In the lab, In2Se3 (P61) shows a band gap of 2.0 eV (γ, approximate). We ran PBEsol+D3(BJ) on gamma-In2Se3 (P61) and found that its calculated min. direct gap is 0.954 eV.
When Al3As2Sb (Cm) (at the lattice parameters of Ga3As2Sb) is calculated with DFT (LDA), the calculated min. direct gap is 0.996 eV.
When Cr4Mn3PbO12 (Im-3) is calculated with PBE+U, the cell volume per atom is 10.6 A^3/atom.
We ran r2SCAN+rVV10 on HfSn3Se8 (P-4m2) (at 8 GPa) (remark: doubtful: the average over energy may be far from the value at the Fermi level itself, and can even change the other way) and found that its electronic DOS in a window of about ±0.4 eV centered on the Fermi energy is 0.172 states/eV per atom.
When PtSTe (P-6m2) is calculated with optB86b-vdW, the electronic DOS in a window of about ±0.2 eV centered on the Fermi energy is 0.564 states/eV per atom.
When Al2GaInN4 (I-4) (uniaxial [100] strain of +2.4%) is calculated with PBE0@PBE, the calculated min. direct gap is 4.018 eV.
When unstrained SnNiCu2 (Fm-3m) is measured, the volume is 13.26 Å³/atom (diffraction). When SnNiCu2 (Amm2) (uniaxial [100] strain of +1.5%) is calculated with DFT-PBEsol, the cell volume per atom is 13.4 A^3/atom.
When FeNi3 (R-3m) (uniaxial [0001] strain of -1.2%) is calculated with DFT-PBEsol, the calculated Eg is 0.00 eV.
When TaTi2HfO8 (Cmmm) is calculated with CHGNet 0.3.0 (machine-learned potential), the lowest optical phonon frequency at Γ (imaginary shown as negative) is -42.17 cm⁻¹.
When Co6Nb7 (R-3m) (under biaxial strain of -1% in the (0001) plane) is calculated with PET-MAD-S 1.6 (machine-learned potential), the E_strained − E_unstrained is 2.995 meV per atom and the direction-averaged in-plane stress σip (positive for tension) is -3.418 GPa.
We ran DFT-PBEsol on a two-dimensional structure of WSSe (biaxial in-plane strain ε = -0.5%) and found that its calculated Eg is 1.72 eV.
We ran r2SCAN+rVV10 on Sn5CdO6 (Cm) (at the lattice parameters of MgSn5O6) (remark: doubtful: the gap is so narrow that the bands may be crossed or inverted) and found that its calculated min. direct gap is 1.269 eV.
In experiments on unstrained KNiF3 (cubic perovskite, Pm-3m), the band gap is 6.2 eV (approximate value). When cubic perovskite potassium nickel trifluoride (Pm-3m) (under biaxial strain of +1.5% in the (001) plane) is calculated with DFT-HSE06, the calculated Eg is 6.14 eV.
In the lab, CdTe (zinc blende, F-43m) shows a Debye temperature of 163 K (from elastic constants). In the lab, CdTe (zincblende, F-43m) shows a Poisson's ratio of 0.41, a longitudinal speed of sound of 3.4 km/s (300 K) and a transverse speed of sound of 1.7 km/s (300 K). When wurtzite cadmium telluride is calculated with DFT-PBEsol, the elastic stiffness coefficient c33 is 69.98 GPa, the elastic stiffness coefficient c44 is 11.44 GPa, the Poisson's ratio (Voigt–Reuss–Hill average) is 0.351, the polycrystalline longitudinal elastic wave velocity vl is 3.196 km s⁻¹, the S-wave velocity of the polycrystalline material is 1.532 km s⁻¹ and the θD from the mean sound velocity is 157.8 K.
When Ge4SSeTe2 (Pm) (-1% biaxial strain in the (001) plane) is calculated with rev-vdW-DF2, the electron effective mass m* is 0.22 m₀.
We ran CHGNet 0.3.0 (machine-learned potential) on wurtzite aluminum phosphide and found that its cell volume per atom is 20.9 A^3/atom.